First-principles data

[r2SCAN0] zinc-blende cadmium(II) telluride: elastic constant C33 = 54.6 GPa, elastic constant C44 = 22.0 GPa, elastic constant C66 = 22.0 GPa; vs experimental value: C44 = 19.9 GPa (cubic, single crystal)
[vdW-DF3-opt2] A15 triniobium germanide: longitudinal speed of sound = 5.54 km/s, transverse speed of sound = 2.68 km/s, Debye temperature = 349 K; vs experimental value: longitudinal speed of sound = 5.78 km/s (300 K), transverse speed of sound = 2.9 km/s (300 K), Debye temperature = 302 K (calorimetric, crystalline, low-temperature limit)
[DFT (r2SCAN)] rock-salt barium monosulfide [Fm3̄m], r2SCAN-D4 optimized structure: electronic permittivity = 4.40; vs experimental value: electronic permittivity = 4.64 (rock-salt)
[PET-OMat, Reuss's bound at 300 K, on a structure that the potential relaxed and DFT didn't] titanite-type CaSi2O5 [C2/c]: bulk modulus = 150 GPa; vs experimental value: bulk modulus = 178.2 GPa (single crystal, single-crystal X-ray diffraction to 5.9 GPa)